Calculated properties

Ag2Ga2SeS3 (space group C2) | G0W0 from r²SCAN | computed G0W0 band gap 2.14 eV
Co2MnN3 (space group Imm2, no. 44), (051) surface | r²SCAN | surface energy 1.47 J/m^2
TlPb7Te8 (space group Fm-3m, no. 225) | r²SCAN+rVV10 | formation energy -0.45 eV/atom
Ta7Ni18Pd3 (space group Pmmn, no. 59) | r²SCAN | density 12.54 g/cm3 | energy relative to competing phases 20 meV per atom | atomization energy per atom 5.76 eV/atom | N(E_F) 0.36 per eV per atom
Y4GaO6(AsO4) (space group Cc, no. 9), (10-1) surface | r²SCAN | surface energy 1.16 J/m^2
RbTaMoSe2S2 (space group Pmm2, no. 25), neutral point defect Va_Se, under selenium-rich conditions | r²SCAN+rVV10 | formation energy 3.45 eV
Zr6CN3 (space group R3, no. 146), (2-1-13) surface | r²SCAN | surface energy 1.93 J/m^2
MoB4 (space group R-3m), (10-14) surface | r²SCAN+rVV10 | surface energy 3.17 J/m^2
Cs2Ga2Te5 (space group C2/c, no. 15) | r²SCAN+rVV10 | density 4.77 g/cm3 | energy relative to competing phases 17 meV per atom | atomization energy per atom 3.02 eV/atom
Ta30N49 (space group Cm, no. 8), (010) surface, slab: large | r²SCAN | r²SCAN adsorption energy of N -2.41 eV
NbGaAlGe (space group I-4m2, no. 119), (112) surface | r²SCAN | surface energy 0.50 J/m^2
BaIr3O6 (space group C2/m, no. 12) | r²SCAN | B_0 106 GPa
HfN2 (space group Pa-3, no. 205), (211) surface | r²SCAN (remark: perhaps lowered by a distortion) | surface energy 1.04 J/m^2
CaYFeNbO6 (space group P21, no. 4) | r²SCAN | formation energy -2.99 eV/atom
Li3Ca2PN4 (space group P21/m) | DD-RSH-CAM | computed difference between the lowest direct and fundamental band gaps (E_dir − E_g) in DD-RSH-CAM 0.15 eV
CsSiCl2F3 (space group R3, no. 146), (01-18) surface | r²SCAN+rVV10 | surface energy 0.14 J/m^2
RaSi2O5 (space group Pnma, no. 62) | HSE | formation energy -3.02 eV/atom
ZrSn2O6 (space group P-31m), O vacancy | the study of a defect (r²SCAN, against HSE06's band edges) | oxygen vacancy formation energy (oxygen-poor limit, E_F at midgap) 1.36 eV
Sr11CaGdBi11Cu12S36 (space group Pm, no. 6), (11-1) surface | r²SCAN | surface energy 0.53 J/m^2
orpiment (As2S3) (space group P21/c) | HSE | computed direct band gap 2.94 eV | computed band-gap energy (incl. SOC) 2.71 eV [measured: band gap = 2.5 eV (monoclinic); As2S3 (phase not stated): smallest direct gap = 2.9 eV (single crystal, 10 K, strong direct-transition edge, optical absorption)]
Ca3Sc2Si3O12 (space group Ia-3d) | an estimate of Ce³⁺'s light (PBEsol ΔSCF and a learned potential's force constants) | estimated ΔE_Stokes(Ce³⁺) 0.26 eV | estimated FWHM of each of the two Ce³⁺ emission bands at room temperature 219 meV
Li2HoYTe4 (space group P2/m, no. 10) | r²SCAN | B_0 38 GPa
Mn2Ga9 (space group P21/c, no. 14), (100) surface | r²SCAN | surface energy 0.91 J/m^2
Y5Si3N9 (space group Cmce) | HSE | computed band gap E_g 3.02 eV